Computed values

compound	symmetry	system	theory	result	measured
monoclinic MnNi3Mg3O8	C2/m	(001) facet	r2SCAN+U	surface energy σ 1.18 J/m^2	-
NaPtPb2	Cmcm	-	r2SCAN-L	average volume per atom 25.6 Å^3/atom	-
SrLa3MgAlO8	Amm2	-	HSE06	calculated smallest direct band-gap energy Eg,dir 4.26 eV	-
cubic ordered InSb0.125As0.875	F-43m	-	r2SCAN+rVV10	density 5.62 g/cm3; decomposition energy ΔEd (compound minus competing phases) 12 meV per atom; cohesive energy Ec 3.17 eV per atom; D(EF) 0.00 per eV per atom	-
rhombohedral AlZnAsSe	R3m	-	a fit to the RPA's screening (on r2SCAN's bands)	inverse screening length 1.20 Å⁻¹	-
Si2TeSe	R-3m	-	r2SCAN	average volume per atom 22.2 Å^3/atom	-
hexagonal Nb3Se4	P63/m	-	r2SCAN	average volume per atom 22.0 Å^3/atom	volume = 21.48 Å³/atom (diffraction)
orthorhombic Be2MgH6	Ibam	-	the RPA on a reaction (on r2SCAN's orbitals)	RPA decomposition energy per H2 released 0.28 eV per molecule	-
SiAs4Te7	P-3m1	-	r2SCAN+rVV10	average volume per atom 27.4 Å^3/atom	-
orthorhombic Sc2Se3	Fddd	-	diffusion Monte Carlo on cohesion (with LDA's fixed nodes)	DMC atomization energy per atom 4.99 eV per atom	cohesive energy = 4.91 eV per atom (heats of formation)
hexagonal GaCr2C	P63/mmc	-	r2SCAN	shear strain at maximum shear stress 15 %; ideal shear strength on the (001) plane along the a axis 9.73 GPa	-
MnFeGa2	P4/mmm	(103) surface	r2SCAN	surface energy σ 1.42 J/m^2	-